First-principles data

Formula	Symmetry	Case	measured	Theory	Remark	Result
Ge2 Ir1 Pt3 Si2	Pm	-	-	DFT (PBE)	-	density of states within about 0.4 eV of the Fermi energy 0.266 states/eV per atom
Ag2 Ge1 Li1 (1 1 0)	Fm-3m	thickness t = 11.4 Å	-	DFT (PBE)	-	work function 4.2 eV
Rh3 Si2	P-3m1	-	-	revPBE	doubtful: it includes the strain energy of another functional's geometry	heat of formation -0.7 eV/atom
PtNiGeSi	P4mm	(110) surface, 7.1 Å film	-	DFT (PBEsol)	-	work function 5.0 eV
thortveitite-type yttrium disilicate	-	-	-	DFT (PBEsol)	doubtful	heat of formation -3.3 eV/atom
Sb4 Se3 Te3	Cm	nanosheet, 1-layer	-	DFT (LDA)	doubtful	EA 4.8 eV
C1 Ge3 Si2	P3m1	-	-	DFT (PBE)	-	density of states within about 0.4 eV of the Fermi energy 0.104 states/eV per atom
Ni3Sn2Bi2	C2/m	(110) surface, 11.6 Å film	-	DFT (r2SCAN)	-	density of states within about 0.2 eV of the Fermi energy 0.437 states/eV per atom
sodium lanthanum sulfide (1 1 0)	I4_1/amd	thickness t = 8.1 Å	-	DFT (PBEsol)	-	average nearest-neighbor distance 2.739 angstrom; vertical distance between the film's topmost and bottommost nuclei 6.094 angstrom; smallest interatomic separation 2.720 angstrom
Ge1 Hf1 O8 Sn2	Immm	Al_Sn center, 1 out of 4	-	DFT (PBEsol)	-	calculated largest gap near EF 1.610 eV; calculated highest occupied to lowest unoccupied eigenvalue gap 0.000 eV
Cu1 Ta1	R-3m	-	-	PET-OMAD-S (machine-learned potential)	-	heat of formation 0.3 eV/atom
S1 Se1 Te2 Zn4	Cm	-	-	PET-OMat-S (machine-learned potential)	-	average volume per atom 26 Å³ per atom
YbSi	Cmcm	(001) surface, 5.8 Å film	-	DFT (PBEsol)	doubtful: two programs disagree under PBEsol	density of states within about 0.2 eV of the Fermi energy 1.006 states/eV per atom
TaMo	Cmmm	-	-	DFT (LDA)	-	density of states within about 0.4 eV of the Fermi energy 0.727 states/eV per atom
monoclinic hafnium oxide (0 1 0)	P2_1/c	thickness t = 5.2 Å	bulk HfO2 (monoclinic, P21/c): smallest direct gap = 5.61 eV (powder, 300 K, diffuse reflectance)	LAK	-	calculated minimum vertical band gap 2.172 eV
Al4 As2 In1 P3 (0 1 0)	Cm	thickness t = 6.0 Å	-	PBE+D4	doubtful: it includes the strain energy of another functional's geometry	surface energy σ 1.0 J/m^2
germanium-III (0 0 1)	-	10.7-Å-thick slab passivated with hydrogen	-	DFT (r2SCAN)	-	calculated minimum vertical band gap 1.452 eV
As1 In3 Sb2	P3m1	In_As^× center, 24-atom simulation cell	-	revPBE	-	density of states within about 0.4 eV of the Fermi energy 0.237 states/eV per atom
C5 Hf2 Ta3	C2/m	V_Ta^× center (site 1 of 2), 30-atom host supercell, chemical potentials taken from the elemental phases	-	DFT (r2SCAN)	doubtful: it includes the strain energy of another functional's geometry	energy of formation 6.9 eV
Ba2 Hf1 O4	I4/mmm	Cu_i^× center, 35-atom host supercell, chemical potentials taken from the elemental phases	-	revPBE	doubtful: it includes the strain energy of another functional's geometry	energy of formation 4.8 eV
Ta1 W1 (1 0 0)	Cmmm	thickness t = 9.7 Å	-	DFT (PBEsol)	-	density of states within about 0.2 eV of the Fermi energy 1.212 states/eV per atom
LiNiOS	R3m	(11-20) surface, 9.1 Å film	-	DFT (PBEsol)	-	density of states within about 0.2 eV of the Fermi energy 0.422 states/eV per atom
sodium hexafluorophosphate (0 0 1)	Fm-3m	thickness t = 7.8 Å	-	PBE0@PBE	-	VBM depth below vacuum 11.8 eV
Ge2 N8 Si3 Sn1	Pm	-	-	DFT (r2SCAN)	-	compression modulus 174 GPa